Simulation summary

We ran HISS on monoclinic Pb4SnSe2Te3 (#12) and found that its calculated smallest direct gap is 0.858 eV.
When the (0 0 1) surface plane of orthorhombic Ba2PdO3 (#71) (6.6 Å film) is calculated with r²SCAN, the calculated smallest direct gap is 0.709 eV.
When the (11-20) surface of CsZnAs (P-6m2) (4.2 Å film) is calculated with HSE, the calculated smallest direct gap is 1.777 eV.
When the (101) surface of stishovite (SiO2) (P42/mnm) (9.0 Å film) is calculated with HSEsol, the calculated smallest direct gap is 6.081 eV. As measured, bulk SiO2 (P42/mnm) has an optical gap of 8.75 eV (single crystal, 290 K, optical absorption threshold).
We ran HSE12s on a two-dimensional (2D) nanosheet of tetragonal Cu2MoSe4 (#121) (4 layers) and found that its calculated smallest direct gap is 1.916 eV.
We ran HSE on the (1 1 0) surface plane of orthorhombic In2NAs (#26) (10.1 Å film) and found that its calculated smallest direct gap is 1.169 eV.
We ran LDA on Al4PAs3 (P3m1) and found that its calculated smallest direct gap is 1.761 eV.
We ran HSE on the (010) surface of Y6NiBr10 (P-1) (8.1 Å film) and found that its calculated smallest direct gap is 1.190 eV.
When a sheet of V2O5 (P21/c) (1 layer) is calculated with HSE06+D3(BJ), the calculated smallest direct gap is 3.986 eV. In experiments on bulk V2O5 (Pmmn), the smallest direct gap is 2.3 eV (powder, diffuse reflectance).
We ran HSE on orthorhombic MgHg2S3 (#44) and found that its calculated smallest direct gap is 1.504 eV.
When the (1 0 0) surface plane of tetragonal ordered In0.5Al0.5Se (#140) (4.1 Å film) is calculated with HSE (remark: doubtful), the calculated smallest direct gap is 0.524 eV.
We ran rVV10 on the (1 1 0) surface plane of monoclinic MgY2F8 (#12) (11.0 Å film) and found that its calculated smallest direct gap is 6.167 eV.
We ran LDA on the (0 1 0) surface plane of monoclinic ordered Mg0.5Cd0.25Zn0.25O (#8) (5.0 Å film) and found that its calculated smallest direct gap is 1.703 eV.
We ran GGA-PBEsol on the (010) surface of YCuSTe (P21/c) (11.0 Å film) and found that its calculated smallest direct gap is 0.376 eV.
We ran HSE on the (11-20) surface plane of rhombohedral ordered Mg0.2Cd0.2Zn0.6Te (#160) (6.6 Å film) and found that its calculated smallest direct gap is 2.661 eV.
When Lu2MoO6 (I-42m) is calculated with mBEEF, the calculated smallest direct gap is 4.134 eV.